Calculated properties

Formula	Space group	Method	Remark	Atomic volume [Å^3/atom]	measured
B2 WMo	-	MS2	-	15.6	-
TiNbCo2Al2	Pm	PET-OMat-S (machine-learned potential)	-	14.1	-
Mg₅S₃TeSe	Imm2, no. 44	r2SCAN meta-GGA	-	19.9	-
PtFeLaB₂	F222, no. 22	r2SCAN+rVV10	-	14.5	-
TlO₃Cl	R3m, no. 160	HSE06 hybrid DFT	doubtful: it relaxed to a cell whose proportions differ from the given one's by over 8%	19.2	-
Sn₂VTiS₈	P2/m, no. 10	rVV10	-	21.3	-
Sn₂Si₄GeC	Pm, no. 6	PET-OMat-S (machine-learned potential)	-	21.3	-
Al2B4SbAs5	Cm	PET-OMAD-S (machine-learned potential)	-	17.1	-
ZnTe	Pmmn, no. 59	DFT (PBEsol)	-	30.3	ZnTe (F-43m): volume 28.22 Å³/atom (diffraction)
Ti2GeN	R-3m	PET-OMat-S (machine-learned potential)	-	13.1	-
Zn4SSe3	Cm	SevenNet-0 (machine-learned potential)	-	22.8	-
Ag₅IrSc₆	Cmmm, no. 65	DFT (PBEsol)	-	18.8	-